Calculated properties

ZnPbF6 (R-3); DFT-HSE06; B (HSE06) 18 GPa; G_HSE06 21 GPa; modulus of elasticity (HSE06) 45 GPa
cobalt(III) oxide (R-3c); DFT-HSE06; B (HSE06) 285 GPa; G_HSE06 183 GPa; modulus of elasticity (HSE06) 452 GPa
PbFCl-type barium fluoroiodide; DFT-HSE06; B (HSE06) 19 GPa; G_HSE06 12 GPa; modulus of elasticity (HSE06) 30 GPa; vs expt.: bulk modulus = 36 GPa (powder, high-pressure X-ray diffraction)
defect chalcopyrite HgIn2Te4 (I-4); DFT-HSE06; B (HSE06) 24 GPa; G_HSE06 14 GPa; modulus of elasticity (HSE06) 35 GPa; vs expt.: HgIn2Te4 (defect stannite, I-42m): bulk modulus = 29.9 GPa (single crystal, 77 K, ultrasonic)